First-principles data

Formula  Symmetry  Case  experiment  Method  Remark  Result
MoCoGa  F4̄3m  -  -  r2SCAN  -  lattice constant a 5.581 Å; density 8.581 g/cm³; mean distance to the nearest neighbour 2.417 Å; shortest distance between two atoms 2.417 Å
MnNi2Al3  P4/mmm  -  -  HSE06  -  calculated band gap 0.00 eV
ZnB₂CrO₆  R3̄  Oᵢ⁰, 40-atom cell, from the pure elements  -  r²SCAN+rVV10  doubtful: it includes the strain energy of another functional's geometry  formation energy 2.80 eV
γ-GaSe  R3m  W substituting for Se (site 1 of 2), 1 in 14  undoped GaSe (R3m): band gap = 2.0 eV  HSE06  doubtful: the moment doesn't fit the electron count, so bands are partly filled on this k-mesh  calculated widest gap near the Fermi level 0.921 eV; calculated gap between filled and empty levels 0.000 eV; net spin moment of the cell 2.25 μB; largest spin moment on one atom 1.797 μB